Simulation summary

CaGeN2 in P3m1 was studied in HSE06, where its volume equals 13.2 Å³ per atom.

LiHgI₃ in I-4, #82 was studied in r2SCAN+rVV10, where its volume equals 36.2 Å³ per atom.

Within r²SCAN, ErRuH₅ in C2/m, #12 is found to have a volume of 9.3 Å³ per atom.

Ir₂Sb₂TeS in P2₁, #4 was studied in r2SCAN+rVV10, where its volume equals 20.4 Å³ per atom.

Within r²SCAN, KMo₄C₁₄S₈ in P3, #143 is found to have a volume of 16.2 Å³ per atom.

Within r²SCAN, AcFe2Al9 in P6/mmm is found to have a volume of 17.6 Å³ per atom.

Ba₂BiNbO₆ in R-3, #148 was studied in r²SCAN, where its volume equals 15.8 Å³ per atom.

MgTi₃Ta₂C₆ in C2/m, #12 was studied in r²SCAN, where its volume equals 10.7 Å³ per atom.

Within r²SCAN, NdRuO₃ perovskite is found to have a volume of 12.2 Å³ per atom.

TiTaMo4 in Cmmm was studied in r²SCAN, where its volume equals 16.0 Å³ per atom.

NaTiBi in I4/mmm was studied in r2SCAN+rVV10, where its volume equals 25.4 Å³ per atom.

MoTeSe in P-6m2 was studied in r2SCAN+rVV10, where its volume equals 23.0 Å³ per atom.

Within r²SCAN, Pb₄Ir₃WO₁₄ in R-3m, #166 is found to have a volume of 12.8 Å³ per atom.

ZnIn₂SiP₄ in I-4, #82 was studied in r2SCAN+rVV10, where its volume equals 21.9 Å³ per atom.

magnesium sulfide (MgS) in P6₃/mmc, #194 was studied in r²SCAN, where its volume equals 18.0 Å³ per atom. Experimentally, MgS (Fm-3m) has a volume of 17.61 Å³/atom (diffraction).

La3Lu2Al3O12 in Ia-3d was studied in HSE06, where its volume equals 13.4 Å³ per atom.

La₂SnO in P3₁21, #152 was studied in r²SCAN, where its volume equals 30.2 Å³ per atom.

CdGa₂SiN₄ in Pmn2₁, #31 was studied in HSEsol, where its volume equals 11.3 Å³ per atom.

Within r²SCAN, KOH in Cmcm is found to have a volume of 14.6 Å³ per atom. In the lab, KOH (P21/c) shows a volume of 14.04 Å³/atom (diffraction).

NbWO₅ in Pnma, #62 was studied in r2SCAN+U, where its volume equals 13.8 Å³ per atom.

Within r2SCANh, LiYMg7Zn15N16 in P3m1 is found to have a volume of 10.9 Å³ per atom.

Be4GeS6 in I-42d was studied in HSE06, where its volume equals 16.2 Å³ per atom.

Within r²SCAN, Cs₂Pt₃ in R-3m, #166 is found to have a volume of 34.2 Å³ per atom.

Within r²SCAN, Na2ZnSiO4 in Pc is found to have a volume of 12.5 Å³ per atom. In the lab, it shows a volume of 12.51 Å³/atom (diffraction).

RhIn3 in P42/mnm was studied in r²SCAN, where its volume equals 22.2 Å³ per atom.

Within PBEsol, ScHfN₂ in P4/mmm, #123 is found to have a volume of 11.2 Å³ per atom.

Within r²SCAN, FeBe in P4/mmm, #123 is found to have a volume of 9.6 Å³ per atom.

Cd₂AlSbCl₄ in I4₁/a, #88 was studied in r2SCAN+rVV10, where its volume equals 29.6 Å³ per atom.

Li₅InTe₃ in Cmcm, #63 was studied in r2SCAN+rVV10, where its volume equals 25.5 Å³ per atom.

Within r²SCAN, Tl2HfO3 in Cmcm is found to have a volume of 18.7 Å³ per atom.

Hf₁₆Ta₂CdGa₄C₁₂Bi₄ in P2/m, #10 was studied in r²SCAN, where its volume equals 17.3 Å³ per atom.

Ca₃Mg₈Rh₄ in Fm-3m, #225 was studied in r²SCAN, where its volume equals 19.8 Å³ per atom.